{"compound": "Zr3TaSe8", "space_group": "P2/m", "method": "rev-vdW-DF2", "remark": "doubtful: the average over energy may be far from the value at the Fermi level itself, and can even change the other way", "density of states within about 0.4 eV of the Fermi energy [states/eV per atom]": 0.296}
{"compound": "cubic cesium lead tribromide", "method": "revTPSS", "G_VRH [GPa]": 8.61, "Young's modulus E in the Hill approximation [GPa]": 22.57, "C11 [GPa]": 47.71, "C12 [GPa]": 6.08, "C44 [GPa]": 4.30, "experiment": "C44 = 2.45 GPa (at 420 K, by inelastic neutron scattering, on a single crystal); CsPbBr3 (Pnma): Young's modulus = 15.8 GPa"}
{"compound": "Ta3FeS6", "space_group": "P6322", "system": "spins ferromagnetic", "method": "DFT-PBE", "magnetic moment per atom [Bohr magnetons per atom]": 0.08}
{"compound": "tetragonal GaBAs₂", "space_group": "P4̄m2, No. 115", "method": "optB88-vdW", "hole effective mass (harmonic mean over directions) [m0]": 0.132}
{"compound": "wurtzite Si₀.₅Ge₀.₅", "space_group": "P6₃mc, No. 186", "method": "PET-OMat-S (machine-learned potential)", "energy per atom referenced to the I4̄m2 structure [meV atom⁻¹]": -317.2}
{"compound": "tetragonal ordered Mg₀.₅Zn₀.₅Te", "space_group": "P4̄m2, No. 115", "method": "SevenNet-l3i5 (machine-learned potential)", "average volume per atom [Å^3/atom]": 32.1}
{"compound": "rhombohedral sodium niobium oxide", "space_group": "R3c, No. 161", "system": "+1.6% (0001) biaxial strain", "method": "PET-OMat-S (machine-learned potential)", "strain energy per atom [meV atom⁻¹]": 4.218, "mean in-plane stress σ∥ (positive = tensile) [GPa]": 3.201}
{"compound": "tetragonal hafnium germanate", "space_group": "P4̄m2, No. 115", "system": "keeping the HfZrO₄ lattice", "method": "GW (G0W0@PBE)", "calculated band gap Eg [eV]": 0.90}
{"compound": "rhombohedral Hf₅C₂N₃", "space_group": "R3̄m, No. 166", "system": "+2.4% (0001) biaxial strain", "method": "DFT-PBEsol", "density of states within about 0.2 eV of the Fermi energy [states/eV per atom]": 0.234}
{"compound": "trigonal ordered W₀.₅Mo₀.₅S₁.₅Se₀.₅", "space_group": "P3m1, No. 156", "system": "under uniaxial strain of +3% in the [11̄00] direction", "method": "PBE+D3(BJ)", "average electron effective mass [m0]": 0.75}
{"compound": "W4S7Se", "space_group": "P3m1", "system": "+1.6% biaxial strain in the (0001) plane", "method": "PBE+D3(BJ)", "out-of-plane strain ε⊥ for the (0001) orientation [%]": -0.514}
{"compound": "A-type scandium(III) oxide", "method": "DFT-PBEsol", "length of lattice vector a [angstrom]": 3.362, "lattice constant c [angstrom]": 5.550, "density ρ [g/cm³]": 4.215, "nearest-neighbor distance averaged over all atoms [angstrom]": 2.097, "shortest bond length from Sc to its first coordination sphere [angstrom]": 2.025, "largest Sc–ligand distance in the first coordination shell [angstrom]": 2.382, "experiment": "Sc2O3 (Ia-3): density = 3.864 g/cm³ (powder, given as specific gravity)"}
{"compound": "tetragonal ordered Al₀.₆₂₅Ga₀.₃₇₅N", "space_group": "P4̄, No. 81", "system": "-3.6% (100) biaxial strain", "method": "DFT-PBE", "average volume per atom [Å^3/atom]": 10.6}
{"compound": "trigonal SnCSi₂Se₈", "space_group": "P3m1, No. 156", "method": "SevenNet-l3i5 (machine-learned potential)", "min. optical phonon freq. at Γ (imag. as negative) [cm⁻¹]": -72.90}
{"compound": "hexagonal cobalt monosilicide", "space_group": "P6₃/mmc, No. 194", "method": "DFT-PBEsol", "bulk modulus B [GPa]": 199, "experiment": "CoSi (P213): bulk modulus = 207 GPa"}
{"compound": "hexagonal LaCu₂", "space_group": "P6/mmm, No. 191", "system": "P = 1 GPa", "method": "DFT-PBEsol", "average volume per atom [Å^3/atom]": 19.2, "experiment": "LaCu2 (P6/mmm) at ambient pressure: volume = 20.81 Å³/atom (diffraction)"}
{"compound": "tetragonal IrPtCuAl₃", "space_group": "P4mm, No. 99", "method": "MACE-MPA-0 (machine-learned potential)", "C44 [GPa]": 91.09}
{"compound": "HfTi3O8", "space_group": "Immm", "method": "AM05", "remark": "doubtful", "average electron effective mass [m0]": 0.97}
{"compound": "Pt3SSe5", "space_group": "P3m1", "method": "rev-vdW-DF2", "density of states within about 0.2 eV of the Fermi energy [states/eV per atom]": 0.205}
{"compound": "HfZr2VO8", "space_group": "Amm2", "method": "DFT-r2SCAN", "magnetic moment per atom [Bohr magnetons per atom]": 0.08}
{"compound": "otavite (cadmium carbonate)", "space_group": "R3̄c, No. 167", "method": "GW (G0W0@PBEsol)", "calculated band gap Eg [eV]": 4.58}
{"compound": "orthorhombic ordered Al₁.₅Ga₁.₅N₂P", "space_group": "Amm2, No. 38", "method": "PET-OMAD-S (machine-learned potential)", "remark": "doubtful: it includes the strain energy of another functional's geometry", "ΔHf [eV atom⁻¹]": -0.34}
{"compound": "Hf4AlN3", "space_group": "P63/mmc", "method": "DFT-HSE06", "calculated band gap Eg [eV]": 0.00}
{"compound": "rhombohedral ordered In₀.₅AlGa₀.₅S₃", "space_group": "R3, No. 146", "system": "+1.2% (112̄0) biaxial strain", "method": "HSE06@PBE", "calculated band gap Eg [eV]": 2.68}